B1 yttrium nitride, on the r2SCAN structure by evGW0 => computed smallest valence-to-conduction band separation at the same k-point 1.59 eV; vs lab value: smallest direct gap 1.45 eV (powder, optical absorption edge)
half-Heusler BiLaPd by r2SCAN+D3 => V/N 27.2 Å3/atom